Computed values

CaRhAs [P4₂/mmc] was studied in DFT-LDA, where its N(E) within ~0.2 eV of E_F equals 0.690 states/eV per atom.

Within B1WC, GaBN2 [P-4m2] (+2% uniaxial strain along [110], other dimensions held) is found to have a theoretical smallest direct gap of 4.687 eV.

ScIrCoGe [F4̄3m] was studied in r2SCAN meta-GGA, where its N(E) within ~0.2 eV of E_F equals 0.295 states/eV per atom, its average electron speed at the Fermi level equals 5.241 10⁵ m/s, its electron spin polarization in an energy window around E_F equals 79.46 %, its isotropic shear modulus μ (Hill approximation) equals 63.85 GPa, its modulus of elasticity (Hill average) equals 170.7 GPa and its elastic tensor component C11 equals 237.3 GPa.

Within HSE06 hybrid DFT, Li₇Ga [P1̄] is found to have a B_0 of 19 GPa.

Within DFT (PBEsol), manganese sulfide (MnS) [R3̄m] (with the lattice vectors of MnSe) is found to have a mean nearest-neighbour distance of 2.649 Å and a ⟨d⟩ from the S site to its 6 NNs of 2.649 Å.

Ca₆Mg₂CN [P4/mmm] was studied in r2SCAN meta-GGA, where its volume equals 26.3 A^3/atom.

Co₂NiAl₅ [R3̄m] was studied in MEAM (force field), where its B_0 equals 114 GPa.

AgBi [Pmma] was studied in rev-vdW-DF2, where its N(E) within ~0.2 eV of E_F equals 0.405 states/eV per atom.

Within r2SCAN meta-GGA, Cd₇Cu [Cmmm] is found to have a N(E) within ~0.2 eV of E_F of 0.281 states/eV per atom.

Within TM, PbPtO₄ [I4₁md] is found to have a volume of 12.6 A^3/atom.

Within DFT (PBEsol), Fe2Ni9Ge [P4/mmm] is found to have a polycrystalline transverse sound velocity of 3.302 km/s and a θ_D from the mean sound velocity of 497.9 K.

Within HSE12, WMn₂Zn [P4/mmm] is found to have a theoretical E_g of 0.00 eV.

Within evGW0@r2SCAN, MgSnO2 [Imma] (on the lattice of CdSnO2) is found to have a theoretical E_g of 3.08 eV.

BeCd₅S₄Te₂ [P3m1] was studied in HSEsol, where its theoretical smallest direct gap equals 0.549 eV.

ordered Sn₀.₂Ge₀.₈Te [Cm] (uniaxial [100] strain of +2%) was studied in PBE0@PBE, where its theoretical smallest direct gap equals 1.076 eV.

Ba2N [R-3m] was studied in rev-vdW-DF2, where its E_f equals -0.59 eV/atom.

Within SevenNet-0+D3(BJ) (machine-learned potential), C₄H₆N₂S₂Pb [Pmmn] is found to have a volume of 13.9 A^3/atom.

Experiment gives ZnSiO3 (C2/c) a volume of 11.05 Å³/atom (diffraction). zinc metasilicate (ZnSiO₃) [Cmcm] was studied in vdW-DF, where its volume equals 8.9 A^3/atom.

SrPbSnO4 [Cmcm] was studied in LAK (remark: doubtful: it includes the strain energy of another functional's geometry), where its E_f equals -2.12 eV/atom.

Al₂TeS₄ [C2/m] ([010], [100] shear strain component = +1.5%) was studied in r2SCAN+D3(BJ), where its m_h* (harmonic average over directions) equals 0.922 m_e, its E_strain equals 0.117 meV/atom and its τ_shear equals 0.106 GPa.

Sn₃STe₂ [Cm] was studied in HISS (remark: doubtful), where its m_h* (harmonic average over directions) equals 0.112 m_e.

NiB₄ [R3̄m] was studied in OFR2, where its N(E) within ~0.2 eV of E_F equals 0.173 states/eV per atom.

Within SevenNet-0 (machine-learned potential), Ba2SrZr3O9 [Pmm2] is found to have a volume of 15.2 A^3/atom.

Ba₂PrRuO₆ [P4/mmm] (uniaxial [100] strain of +4.5%) was studied in HLE17 (remark: doubtful), where its N(E) within ~0.2 eV of E_F equals 0.337 states/eV per atom and its electron spin polarization in an energy window around E_F equals 28.39 %.

Within BLYP, MgGa2GeO6 [R-3] is found to have a theoretical E_g of 2.94 eV.

Within PET-OMAD-S (machine-learned potential), ordered Mo₃Sn₀.₅Si₀.₅ [P4/mmm] is found to have an elastic tensor component C44 of 87.24 GPa, a Poisson's ratio from the Hill-averaged bulk and shear moduli of 0.404, a polycrystalline longitudinal elastic wave velocity v_l of 5.409 km/s, a polycrystalline transverse sound velocity of 2.174 km/s and a θ_D from the mean sound velocity of 294.4 K.

Co4Pt5Ni [P2/m] was studied in PET-OMat-S (machine-learned potential), where its E_f equals -0.10 eV/atom.

Within HSE06 hybrid DFT, Cu2HgSiSeTe3 [Cm] is found to have a theoretical E_g of 0.71 eV.

Within SevenNet-l3i5 (machine-learned potential), Zr₅TaRu₈Ga₂ [P2/m] (under biaxial strain of +2.4% in the (100) plane) is found to have a volume of 16.9 A^3/atom.

Pd₃Cu₃Au₂ [Cmmm] (under biaxial strain of +1% in the (001) plane) was studied in WC, where its N(E) within ~0.2 eV of E_F equals 0.465 states/eV per atom, its E_strain equals 1.371 meV/atom and its avg. in-plane stress (+ = tension) equals 1.205 GPa.

Within r2SCAN+rVV10, Sn₂GeTe₆ [P3̄m1] is found to have an E_f of -0.07 eV/atom.

Within HSE06 hybrid DFT, ScInAl₂N₄ [Cmmm] (under an applied pressure of 6 GPa) is found to have a theoretical smallest direct gap of 3.931 eV.